DFT-r2SCAN gives NaPbY (space group F-43m) a formation energy of -0.38 eV/atom.

DFT-r2SCAN gives B2OsY (space group Pnma) (without spin polarization) a formation energy of -0.62 eV/atom.

r2SCAN+rVV10 gives TlAg2BaTe4 (space group I4mm) a formation energy of -0.66 eV/atom.

DFT-r2SCAN predicts that GaH3Na (space group P21/c) has a formation energy of -0.18 eV/atom.

DFT-r2SCAN predicts that K2InH2(BH4) (space group P21/m) has a formation energy of -0.35 eV/atom.

DFT-r2SCAN predicts that NiAs-type vanadium monotelluride has a formation energy of -0.64 eV/atom.

r2SCAN+U predicts that magnesium cobaltite (space group Fd-3m) has a formation energy of -1.78 eV/atom.

DFT-PBE gives YbHfO3 (space group Pm-3m) a formation energy of -3.08 eV/atom.

DFT-PBE gives U4Rh7Sb6 (space group Im-3m) a formation energy of -0.44 eV/atom.

DFT-r2SCAN predicts that BiGd2 (space group I4/mmm) has a formation energy of -0.81 eV/atom.

DFT-r2SCAN gives CsClO4 (space group F-43m) a formation energy of -0.68 eV/atom. When CsClO4 (Pnma) is measured, the formation enthalpy is -443.1 kJ/mol, or -0.7654 eV/atom (298 K).

DFT-r2SCAN gives Al2Cu2HoMg (space group C2221) a formation energy of -0.32 eV/atom.

DFT-PBE predicts that AlB2CoO6 (space group R-3) has a formation energy of -2.13 eV/atom.

DFT-PBE gives Ta5Ge3B (space group P63/mcm) (no spin) a formation energy of -0.45 eV/atom.

r2SCAN+rVV10 predicts that BrCl2CsHg (space group I4/mcm) has a formation energy of -1.39 eV/atom.

DFT-r2SCAN predicts that CaSnSr (space group Pnma) has a formation energy of -0.81 eV/atom.

DFT-r2SCAN gives Co2CrGe2Mn3 (space group P-4m2) a formation energy of -0.09 eV/atom.

HSEsol gives AgBaSe3Y (space group Cmcm) a formation energy of -1.80 eV/atom.

r2SCAN+rVV10 gives K3N3O (space group Cc) a formation energy of -0.63 eV/atom.

r2SCAN+rVV10 gives silicon diarsenide (space group P-3m1) a formation energy of 0.08 eV/atom. Measurements on SiAs2 (Pbam) find a formation enthalpy of -11.1 kJ/mol (298 K, direct synthesis drop calorimetry).

DFT-r2SCAN predicts that spinel indium zinc sulfide has a formation energy of -0.83 eV/atom.

r2SCANh gives Mg2ZnN2 (space group P3m1) a formation energy of -0.59 eV/atom.

DFT-r2SCAN gives Li3Zr6Cl11 (space group P-3m1) a formation energy of -1.68 eV/atom.

DFT-r2SCAN predicts that KNO5Pd (space group P3) has a formation energy of -0.80 eV/atom.

DFT-r2SCAN gives AgCa2Zn (space group Fm-3m) a formation energy of -0.24 eV/atom.

DFT-r2SCAN predicts that Pr6Fe13Sb (space group I4/mcm) has a formation energy of -0.13 eV/atom.

DFT-HSE06 predicts that dipotassium peroxide (space group Cmce) has a formation energy of -1.03 eV/atom. Measurements on it find a formation enthalpy of -495.8 kJ/mol (298 K).

DFT-r2SCAN gives GePaPt (space group Pnma) a formation energy of -0.93 eV/atom.

optB86b-vdW predicts that BiF4Tl (space group Pmc21) has a formation energy of -2.28 eV/atom.

DFT-r2SCAN predicts that CdCoS2 (space group P3m1) has a formation energy of -0.58 eV/atom.

r2SCAN+U predicts that SrCaMnTiO6 (space group Pma2) has a formation energy of -2.98 eV/atom.

r2SCAN+D4 predicts that Mo3PoTe5 (space group P3) (without spin polarization) has a formation energy of -0.17 eV/atom.